Computed values

Calculations on defect chalcopyrite cadmium thioaluminate with G₀W₀@r²SCAN yield a least direct gap by G0W0 from r2SCAN of 4.71 eV and an excess of the least direct gap over the band gap by G0W0 from r2SCAN of 0.05 eV. When it is measured, the band gap is 3.82 eV (single crystal, 295 K, transmittance and reflectance).
Calculations on monoclinic UZr2C3 [C2/m] with r²SCAN yield a volume of 13.8 Å³/atom.
With HSE, we obtain for RaSnO3 [Pm-3m] a calculated least direct gap of 2.35 eV.
Calculations on Cu2Ti6O13 [C2/m] with HSE yield a calculated band gap of 2.42 eV.
Calculations on orthorhombic CuPt3O4 [Cmmm] with r²SCAN (remark: the magnetic order is undecided) yield a largest atomic moment of 0.43 μB, a magnetisation of 0.06 T, a size of the spin polarisation at Fermi level of 69 % and a lead of parallel spins over the best other order of 3 meV per magnetic atom.
With r²SCAN, we obtain for a (210)-oriented surface of Au3Zn (R2) a work function of 4.99 eV.
Calculations on tetragonal AgCuZnSnSe4 [I-4] with r²SCAN+rVV10 yield a volume of 24.3 Å³/atom.
Calculations on YHf2N3 [P-3m1] with r²SCAN yield a bulk modulus of 241 GPa.
With r²SCAN, we obtain for Tl2Ga2SeS3 [C2/c] a shear modulus of 11 GPa and a Young's modulus of 30 GPa.
Calculations on orthorhombic MgPd2As [Pnma] with r²SCAN yield a volume of 16.6 Å³/atom.
Calculations on tetragonal ThSiS4 [I-42d] with GGA-PBEsol yield a volume of 23.2 Å³/atom.
With r²SCAN, we obtain for triclinic NaSi13C12H9 [P1] an energy above competing phases of 48 meV/atom.
With r²SCAN, against HSE06's band edges, we obtain for C on N's site in PaNS [Pnma] a peak energy of the acceptor's emission of 0.94 eV and a defect's classical barrier to capture of 0.66 eV.
Calculations on yttrium aluminium monoclinic (YAM) with r²SCAN yield a bulk modulus of 143 GPa.
Calculations on a H interstitial defect (H_{i}) in tetragonal HoRh2P2 [P4/nmm] with r²SCAN (remark: 4f moments left out) yield a binding energy of one added H atom of -0.74 eV, a volume that one added H atom takes up of 2.5 Å³ and a change of the cell's net moment with one H atom added of 0.00 μB.
With DD-r²SCANH, we obtain for monoclinic Si7C7H9 [Cm] an excess of the least direct gap over the band gap by DD-r2SCANH of 0.00 eV.